Simulation summary

AuCu5Sn6 (space group C2/m); GGA-PBEsol; unit cell dimension a: 12.44 angstrom; lattice parameter b: 4.157 angstrom; length of lattice vector c: 8.824 angstrom; theoretical density: 8.927 g/cm3; mean nearest-neighbour distance: 2.587 angstrom; angle β between the conventional lattice vectors a and c: 90.24 degrees
Ir3Si (space group I4/mcm), ε_biax = -1% in the (110) plane; r²SCAN; unit cell dimension a: 5.250 angstrom; length of lattice vector c: 7.914 angstrom; theoretical density: 18.41 g/cm3; mean nearest-neighbour distance: 2.460 angstrom; minimum first-shell distance around Ir: 2.404 angstrom; distance from iridium to the furthest atom in its first coordination sphere: 3.089 angstrom [experiment: unstrained Ir3Si (SeTl type, I4/mcm): density = 18.52 g/cm³; unstrained Ir3Si (U3Si type, I4/mcm): a = 5.222, c = 7.954 Å]
Zn2Cd2SSeTe2 (space group Amm2), ε_biax = -1.6% in the (001) plane; GGA-PBEsol; unit cell dimension a: 4.133 angstrom; lattice parameter b: 8.414 angstrom; length of lattice vector c: 12.31 angstrom; theoretical density: 5.601 g/cm3; mean nearest-neighbour distance: 2.498 angstrom; minimum first-shell distance around S: 2.403 angstrom
Ti2CoCuAl4 (space group R-3m); r²SCAN; unit cell dimension a: 4.333 angstrom; length of lattice vector c: 20.72 angstrom; theoretical density: 4.822 g/cm3; mean nearest-neighbour distance: 2.515 angstrom; minimum first-shell distance around Cu: 2.717 angstrom; distance from copper to the furthest atom in its first coordination sphere: 2.911 angstrom
C2N4O4Te3 (space group C2/c), under 1.5 GPa pressure; HSE06+D3; unit cell dimension a: 14.02 angstrom; lattice parameter b: 8.950 angstrom; length of lattice vector c: 8.585 angstrom; theoretical density: 4.038 g/cm3; mean nearest-neighbour distance: 1.507 angstrom; minimum first-shell distance around C: 1.378 angstrom
Mn2Ga3 (space group P-3m1); GGA-PBEsol; unit cell dimension a: 4.092 angstrom; length of lattice vector c: 4.927 angstrom; theoretical density: 7.414 g/cm3; mean nearest-neighbour distance: 2.432 angstrom; minimum first-shell distance around Ga: 2.429 angstrom; distance from gallium to the furthest atom in its first coordination sphere: 3.014 angstrom
Lu4CO3 (space group Cmmm); r²SCAN; unit cell dimension a: 6.707 angstrom; lattice parameter b: 9.473 angstrom; length of lattice vector c: 3.361 angstrom; theoretical density: 11.82 g/cm3; mean nearest-neighbour distance: 2.349 angstrom; minimum first-shell distance around O: 2.369 angstrom
Co4Ge (space group C2/c), in the ferromagnetic phase; r²SCAN; unit cell dimension a: 4.694 angstrom; lattice parameter b: 11.49 angstrom; length of lattice vector c: 4.747 angstrom; theoretical density: 9.027 g/cm3; mean nearest-neighbour distance: 2.359 angstrom; angle β between the conventional lattice vectors a and c: 117.7 degrees
C7H7NO3S (space group P-1); HSE06+D3; unit cell dimension a: 6.130 angstrom; lattice parameter b: 7.813 angstrom; length of lattice vector c: 8.007 angstrom; theoretical density: 1.610 g/cm3; mean nearest-neighbour distance: 1.179 angstrom [experiment: a = 6.152, b = 7.855, c = 7.994 Å (single crystal, 120 K, single-crystal X-ray diffraction, on the paper's own axes)]
Fe4Co4PtNi (space group Amm2), under 15 GPa pressure; GGA-PBEsol; unit cell dimension a: 3.461 angstrom; lattice parameter b: 3.501 angstrom; length of lattice vector c: 17.34 angstrom; theoretical density: 11.27 g/cm3; mean nearest-neighbour distance: 2.417 angstrom; minimum first-shell distance around Fe: 2.389 angstrom
PbBeS2 (space group R-3m), under 1.5 GPa pressure; r²SCAN; unit cell dimension a: 3.620 angstrom; length of lattice vector c: 19.44 angstrom; theoretical density: 6.328 g/cm3; mean nearest-neighbour distance: 2.537 angstrom
KLa2NbO6 (space group C2/m); r²SCAN; unit cell dimension a: 12.76 angstrom; lattice parameter b: 5.784 angstrom; length of lattice vector c: 8.892 angstrom; theoretical density: 5.329 g/cm3; mean nearest-neighbour distance: 2.131 angstrom; angle β between the conventional lattice vectors a and c: 106.1 degrees
A15 Nb3Ge, ε_biax = -1.5% in the (111) plane; r²SCAN; unit cell dimension a: 5.125 angstrom; theoretical density: 8.673 g/cm3; mean nearest-neighbour distance: 2.638 angstrom [experiment: unstrained Nb3Ge (A15, Pm-3n): a = 5.143 Å (CVD, unirradiated, about 76 at% Nb, X-ray diffraction); unstrained Nb3Ge (β-W type, Pm-3n): density = 8.47 g/cm³ (X-ray density)]
KPbCoH6 (space group Cm); GGA-PBEsol; unit cell dimension a: 8.401 angstrom; lattice parameter b: 4.849 angstrom; length of lattice vector c: 5.150 angstrom; theoretical density: 4.927 g/cm3; mean nearest-neighbour distance: 1.753 angstrom; angle β between the conventional lattice vectors a and c: 90.00 degrees
Na2La2AsCl5 (space group I4/mmm); r2SCAN+D3(BJ); unit cell dimension a: 5.912 angstrom; length of lattice vector c: 17.94 angstrom; theoretical density: 3.051 g/cm3; mean nearest-neighbour distance: 2.833 angstrom
Pd12AuSn3 (space group P4/mmm); r²SCAN; unit cell dimension a: 4.006 angstrom; length of lattice vector c: 15.92 angstrom; theoretical density: 11.89 g/cm3; mean nearest-neighbour distance: 2.805 angstrom; minimum first-shell distance around Pd: 2.781 angstrom; distance from palladium to the furthest atom in its first coordination sphere: 2.855 angstrom